When ordered In<sub>0.625</sub>Al<sub>0.25</sub>Ga<sub>0.125</sub>Se [C2] is calculated with r2SCAN, the volume is 26.9 Å³/atom. When the Ir-Cu-Ga compound IrCuGa<sub>6</sub> [P-6m2] is calculated with PBEsol, the volume is 16.0 Å³/atom. When ordered InP<sub>0.5</sub>As<sub>0.5</sub> [P-4m2] (+1% uniaxial strain along [100]) is calculated with GFN1-xTB (tight binding), the volume is 27.3 Å³/atom. We ran PET-OMat-S (machine-learned potential) on TiTaO<sub>4</sub> (titanium tantalum oxide) [P-4m2] (at 4 GPa) and found that its volume is 10.2 Å³/atom. We ran PBEsol on CdCoS2 [R3m] and found that its volume is 19.5 Å³/atom. When MoNb<sub>3</sub>S<sub>7</sub>Se [P3m1] (+0.5% biaxial strain in the (0001) plane) is calculated with PBE+D3(BJ), the volume is 18.8 Å³/atom. When BiSbTe<sub>4</sub> [C2/m] is calculated with SevenNet-0 (machine-learned potential) (remark: doubtful: it relaxed to a cell whose proportions differ from the given one's by over 8%), the volume is 34.8 Å³/atom. We ran rVV10 on Al2NP [P-6m2] and found that its volume is 21.1 Å³/atom. When Hg<sub>4</sub>BeTe<sub>5</sub> (mercury beryllium telluride) [Imm2] is calculated with vdW-DF-cx, the volume is 31.5 Å³/atom. We ran PBEsol on ordered Zn<sub>0.5</sub>Cd<sub>0.5</sub>Ga<sub>2</sub>Se<sub>4</sub> [C2] and found that its volume is 24.4 Å³/atom. When CrNbS<sub>4</sub> (chromium niobium sulfide) [P-6m2] is calculated with rVV10 (remark: doubtful), the volume is 18.4 Å³/atom. When SiO2 [Ima2] is calculated with non-SCC DFTB (tight binding), the volume is 16.8 Å³/atom. Measurements on SiO2 (P3121) find a volume of 12.58 Å³/atom (diffraction). We ran PBEsol on WMoN2 [Cm] and found that its volume is 9.9 Å³/atom. We ran PET-OMat-S+D3(BJ) (machine-learned potential) on LuInTa<sub>2</sub>O<sub>8</sub> (lutetium indium tantalum oxide) [P2] (+3% biaxial strain in the (001) plane) and found that its volume is 12.8 Å³/atom. When InBi<sub>3</sub>Te<sub>3</sub> (indium bismuth telluride) [R3m] (+2% biaxial strain in the (0001) plane) is calculated with optB88-vdW, the volume is 35.8 Å³/atom. When ordered InGa<sub>0.5</sub>Al<sub>0.5</sub>O<sub>3</sub> [Cm] is calculated with PBE, the volume is 12.2 Å³/atom.